Fe2Tc3Si3 [P6_3/mcm] was studied in r2SCAN, where its average vacancy-set energy equals 1.89 eV. The (001) surface of ThTe2Br2 [C2/m] was studied in r²SCAN+rVV10, where its CBM depth below vacuum (semi-local functional) equals 5.06 eV and its E_vac − E_VBM (semilocal DFT) equals 5.27 eV. HgLu2O4 [C2/m] was studied in r2SCAN, where its electron density-of-states effective mass equals 1.28 m₀, its density of states effective mass of holes mdh equals 6.45 m₀, its smallest splitting between the lowest and next conduction bands near the conduction band minimum equals 1.68 eV, its minimum directional electron effective mass equals 0.71 m₀, its largest principal value of the conduction-band effective mass tensor equals 3.11 m₀ and its energy separation between the CBM and the opposite-spin conduction band edge equals 0.00 eV. Within r²SCAN+rVV10, the (0001) surface of NbS2 [P63/mmc] is found to have a surface energy of 0.22 J/m^2. VBa4N4 [P-1] was studied in DD-RSH-CAM with spin-orbit coupling, where its calculated energy band gap equals 0.34 eV. Within r²SCAN+rVV10, a (110)-oriented half-Heusler PdYSb surface [F-43m] is found to have an E_vac − E_VBM (semilocal DFT) of 3.70 eV and a CBM depth below vacuum (semi-local functional) of 3.42 eV. Within r²SCAN linear response, Monte Carlo, GaFe8 [R-3] (transition: Curie) is found to have a TC from linear-response Jij of 1539 K. a (111)-oriented GaPt2Ca2 surface [C2/c] was studied in r2SCAN, where its electron work function equals 2.66 eV. Within r2SCAN, PdZrGe [Pnma] is found to have a ΔEf of -0.95 eV/atom. Ca2AuZn [Amm2] was studied in r2SCAN, where its average vacancy-set energy equals 0.96 eV. Within r2SCAN, In2AgSbTe2 [I-4m2] is found to have an incompressibility of 42 GPa. Ga9Rh4La11 [Cmmm] was studied in r2SCAN, where its ΔEf equals -0.73 eV/atom. a (010)-oriented Cd2HgGd surface [Cmcm] was studied in r2SCAN, where its electron work function equals 3.91 eV. a (331)-oriented IrTcTi2 surface [Fm-3m] was studied in r²SCAN+rVV10, where its surface energy equals 3.45 J/m^2. Mg4TeSe2S [P-4m2] was studied in a hybrid's calculation of manganese's light (HSE06 ΔSCF on r²SCAN+U's structure, scaled to measurement), where its Mn²⁺ emission energy equals 2.165 eV. a (110)-oriented W4TiHf surface [F-43m] was studied in r2SCAN, where its surface energy equals 3.24 J/m^2. Within the study of a defect (r²SCAN, along one configuration coordinate), a substitutional chromium impurity at the scandium site in scandium sesquioxide [R-3c] is found to have a FWHM of the defect emission band at 300 K of 0.69 eV and a total Huang-Rhys (HR) factor of the defect centre of 13.6. The (0001) surface of kagome FeSn [P6/mmm] was studied in r2SCAN (remark: on the Fe3Sn side of (0001), next to Fe), where its energy of dissociatively adsorbed CO2 with adjacent fragments, using the r²SCAN functional equals -1.10 eV. Within r2SCAN, a (011)-oriented CuCsS4 surface [P2_12_12_1] is found to have a surface energy of 0.17 J/m^2. Within r2SCAN, Ni4Co3 [I4/mmm] is found to have a volume of 10.6 Å3/atom. a (001)-oriented Ga24Nb7Zr surface [P4/mmm] was studied in r2SCAN, where its surface energy equals 1.51 J/m^2. Within r²SCAN0, Ca9Sr23O32 [P4/mmm] is found to have a volume of 16.1 Å3/atom. Within r2SCAN, Cu6ZrSi2 [P-3m1] is found to have a net magnetic moment μ of 0.00 μB per atom. Within r²SCAN+rVV10, Bi2ZnCa [P4/nmm] is found to have a ρ_calc of 8.02 g/cm^3, a crystal binding energy relative to isolated atoms of 2.70 eV/atom and a N(EF) of 0.20 per eV per atom. Within r²SCAN+U, a neutral vanadium vacancy defect in V2Al2O7 [C2/c] is found to have a change in total cell magnetization due to one vacancy of -5 μ_B. InAlSb2 [P-4m2] was studied in r²SCAN+rVV10, where its incompressibility equals 52 GPa. BiPr2Te [I4_1/amd] was studied in r²SCAN+rVV10, where its volume equals 33.6 Å3/atom. Within r2SCAN, a (100)-oriented Ga3NbZr4 surface [I4/mcm] is found to have a surface energy of 1.94 J/m^2. CdHg2Te2S [Cc] was studied in HSE06, where its calculated energy band gap equals 0.53 eV. Ga4NiCa [Cmcm] was studied in r2SCAN, where its ρ_calc equals 6.10 g/cm^3, its decomposition energy (negative if stable) equals 42 meV/atom, its crystal binding energy relative to isolated atoms equals 3.46 eV/atom and its N(EF) equals 0.31 per eV per atom. The (0001) surface of Li4Sn3S8 [R-3m] was studied in r2SCAN, where its surface energy equals 0.29 J/m^2. Rh8YLuB8 [P-4m2] was studied in r2SCAN, where its ρ_calc equals 9.39 g/cm^3, its decomposition energy (negative if stable) equals 24 meV/atom, its crystal binding energy relative to isolated atoms equals 6.27 eV/atom and its N(EF) equals 0.45 per eV per atom.